Calculated properties

| crystal | space group | system | functional | remark | result | experimental value |
|---|---|---|---|---|---|---|
| VWZrN2 | Cc | - | DFT-r2SCAN | - | density 10.01 g/cm³; mean distance to the nearest neighbour 2.073 Å; lattice constant a 8.875 Å; lattice constant b 5.220 Å; lattice constant c 5.956 Å; β of the conventional cell 121.6 ° | - |
| wurtzite BP | P63mc | -1.6% uniaxial strain along [0001] | DFT (LDA) | - | volume 11.2 Å³/atom | unstrained BP (F-43m): volume 11.77 Å³/atom (diffraction) |
| AgRb2Cs3Sb2 | R-3m | - | DFT-r2SCAN | - | hole mass (harmonic mean over directions) 1.115 m_e | - |
| Cs4TlF5 | I4 | - | DFT-PBEsol | - | volume 25.4 Å³/atom | - |
| Pd3W | I4/mmm | - | r²SCAN+SOC | - | volume 14.8 Å³/atom | - |
| Y4O | Pm-3m | - | DFT (LDA) | - | volume 22.3 Å³/atom | - |
| Ag5Al | P4/mmm | +0.75% uniaxial strain along [100] | PET-OMAD-S (machine-learned potential) | without LO-TO splitting | highest zone-center phonon frequency 233 cm-1 | - |
| Mg4BeSSe4 | R3m | - | PET-OMat-S (machine-learned potential) | - | elastic constant C44 14.38 GPa; Poisson's ratio (Hill average) 0.339; longitudinal speed of sound in a polycrystal 4.865 km/s; transverse speed of sound in a polycrystal 2.401 km/s; elastic Debye temperature 277.4 K | - |
| Pb2GeSn | P3m1 | - | PET-OMAD-S (machine-learned potential) | - | bulk modulus 36 GPa | - |
| ScY2MgP | P4/mmm | - | DFT-PBEsol | - | lowest optical phonon at the zone centre (negative if imaginary) 84.27 cm⁻¹ | - |
| Ag2CuPd3O6 | P2/m | - | DFT-HSE06 | - | formation energy -0.31 eV/atom | - |
| KCN | Pmmn | +2.25% [001]/[100] shear strain | SCAN0 | - | calculated band gap 7.98 eV | - |